DFT results

| compound | space group | system | method | remark | result | experiment |
|---|---|---|---|---|---|---|
| Zr₃STe₅ | No. 156 | - | r²SCAN+rVV10 | - | C33 35.76 GPa; C44 12.68 GPa; isotropic Poisson ratio (VRH) 0.216 | - |
| K₃CsH₄ | No. 139 | - | r²SCAN+D3(BJ) | - | volume 24.8 Å3/atom | - |
| AgPdC₂ | No. 166 | - | DFT-PBEsol | - | C13 133.2 GPa; C33 445.0 GPa; C44 29.30 GPa; free-carrier plasma energy averaged over all directions 4.340 eV; intraband plasma frequency ω_p (E ∥ ab) 4.707 eV; bare c-axis plasma frequency ω_p,c 3.490 eV | - |
| Ga₂Fr₂Sb₂O | No. 12 | - | r²SCANh | - | volume 31.9 Å3/atom | - |
| berndtite (SnS₂) | No. 164 | +0.75% shear strain between [1-100] and [0001] | PET-MAD-S 1.6+D3(BJ) (machine-learned potential) | - | lowest optical phonon frequency at Γ (imaginary shown as negative) 203.0 cm-1; Tr(κ_L)/3 at room temperature 10.27 W/(m·K); κ_L (⊥ c, 300 K) 14.56 W/(m·K); κ_L,c(300 K) 1.690 W/(m·K); average κ_L at room temperature (isotopically pure) 10.50 W/(m·K) | SnS2 (P-3m1): thermal conductivity = 3.45 W/(m K) (nanostructure, 16 nm, in the basal plane, 295 K, microfabricated thermoelectric measurement platform) |
| AuSr₂As | No. 225 | - | DFT-r2SCAN | - | calculated minimum direct band gap 1.137 eV | - |
| ZnHgTe₂ | No. 122 | at 4.5 GPa | DFT (LDA) | - | calculated energy band gap 0.49 eV | - |
| Nb₅TaZr₂O₁₂ | No. 1 | - | WC | doubtful: it includes the strain energy of another functional's geometry | ΔH_f -2.74 eV/atom | - |
| Pt₈VNb | No. 65 | - | DFT-r2SCAN | - | volume 15.2 Å3/atom | - |
| MoTi₃C₂As₂ | No. 156 | - | DFT-PBEsol | doubtful | phonon contribution to the basal-plane electrical resistivity at room temperature 37.13 μΩ-cm; phonon contribution to the c-axis resistivity at room temperature 33.55 μΩ-cm; λ 0.134; electron mean free path at room temperature 12.45 nm | - |
| Cu₄Ni | No. 87 | - | PET-OMat-S (machine-learned potential) | - | ΔH_f 0.00 eV/atom | - |
| Cd5Hg2S6Se | Imm2 | - | DFT-HSE06 | - | volume 26.1 Å3/atom | - |
| ZrCe₂CaO₆ | No. 148 | - | MACE-MPA-0 (machine-learned potential) | - | ΔH_f -3.37 eV/atom | - |
| Cs₃H₂F | No. 71 | +1.5% biaxial strain in the (001) plane | DFT-r2SCAN | - | lowest optical phonon frequency at Γ (imaginary shown as negative) 39.01 cm-1; orientationally averaged electronic relative permittivity ε_r,∞ 2.656; directionally averaged long-wavelength refractive index 1.630 | - |
| ZnGa2Se3Te | P1 | - | DFT-r2SCAN | - | calculated energy band gap 1.71 eV | - |
| InZnTi₄N₂ | No. 187 | - | r²SCAN+rVV10+SOC | - | volume 13.5 Å3/atom | - |